Computed values

[WC] TiTa2W3 (Amm2): calculated VBM–CBM gap = 0.00 eV
[r2SCANh] SrH2PbO2BrCl (Cm), +1% [100] uniaxial strain: calculated VBM–CBM gap = 4.41 eV
[HSE] CdMg2Se3 (Cmc2_1): calculated VBM–CBM gap = 2.96 eV
[LDA] CuGeF6 (P-1), (001) in-plane biaxial strain of -1.5% (remark: doubtful: the gap is so narrow that the bands may be crossed or inverted): calculated VBM–CBM gap = 0.09 eV
[r²SCAN] LiAgIn2Te4 (I-4), on the lattice of LiAgGa2Te4: calculated VBM–CBM gap = 1.56 eV
[HSE] SnAgSb (F-43m): calculated VBM–CBM gap = 0.00 eV
[MGGAC] TiNa2TeO6 (R3), (0001) in-plane biaxial strain of -0.8%: calculated VBM–CBM gap = 3.71 eV
[HISS+SOC] GaInZnGeN4 (Pm): calculated VBM–CBM gap = 2.05 eV
[AM05] W2B (I4/mcm), (110) in-plane biaxial strain of +1.5%: calculated VBM–CBM gap = 0.00 eV [observed: unstrained W2B (I4/mcm): band gap = 0 eV (a metal, no gap)]
[TASK] Cd4Sn2SeTe5 (P3m1): calculated VBM–CBM gap = 0.00 eV
[HSE] Al3GaN4 (P-43m), at a pressure of 10 GPa: calculated VBM–CBM gap = 4.71 eV [observed: Al3GaN4 (alloy, P63mc): band gap = 5.2 eV (film, doped, 295 K, photoluminescence)]
[HSEsol] RaInO6I (P312), on the lattice of RaAlO6I: calculated VBM–CBM gap = 4.55 eV